Computed values

Pt4Cd3Al (space group I4/mmm); DFT-PBEsol (remark: doubtful); Hill-averaged Poisson ratio: 0.342; vL (polycrystal): 4.196 km s⁻¹
Ni3GaC (space group Pm-3m, #221); hybrid DFT (HSE06); Hill-averaged Poisson ratio: 0.356; vL (polycrystal): 6.161 km s⁻¹; transverse wave speed cT in a polycrystalline solid: 2.911 km s⁻¹; elastic-constant Debye temperature TD: 446.3 K
filled β-cristobalite-type CsTaN2 (space group Fd-3m, #227); optB88-vdW; Hill-averaged Poisson ratio: 0.361; vL (polycrystal): 4.920 km s⁻¹; transverse wave speed cT in a polycrystalline solid: 2.292 km s⁻¹; elastic-constant Debye temperature TD: 273.6 K
NbNi2 (space group Fd-3m, #227); DFT (r2SCAN); Hill-averaged Poisson ratio: 0.319; vL (polycrystal): 6.191 km s⁻¹; transverse wave speed cT in a polycrystalline solid: 3.192 km s⁻¹; elastic-constant Debye temperature TD: 456.0 K
VFeCoRh (space group Pmmm, #47); DFT-PBEsol; Hill-averaged Poisson ratio: 0.250; vL (polycrystal): 6.756 km s⁻¹; transverse wave speed cT in a polycrystalline solid: 3.899 km s⁻¹; elastic-constant Debye temperature TD: 569.4 K
LaB6 (space group Pm-3m, #221), on the lattice of CaB6; DFT (r2SCAN); Hill-averaged Poisson ratio: 0.197; vL (polycrystal): 8.892 km s⁻¹; transverse wave speed cT in a polycrystalline solid: 5.460 km s⁻¹; elastic-constant Debye temperature TD: 829.6 K [observed: unstrained LaB6 (Pm-3m): Poisson's ratio 0.2, Debye temperature 468 K (from resistivity below 300 K, all phonon modes considered)]
A15 Nb3Au; DFT (r2SCAN); Hill-averaged Poisson ratio: 0.347; vL (polycrystal): 5.018 km s⁻¹; transverse wave speed cT in a polycrystalline solid: 2.426 km s⁻¹; elastic-constant Debye temperature TD: 311.2 K [observed: Debye temperature 253 K (by calorimetry)]
Ba2NbIrO6 (space group Fm-3m, #225); DFT (LDA); Hill-averaged Poisson ratio: 0.301; vL (polycrystal): 6.281 km s⁻¹; transverse wave speed cT in a polycrystalline solid: 3.350 km s⁻¹; elastic-constant Debye temperature TD: 476.3 K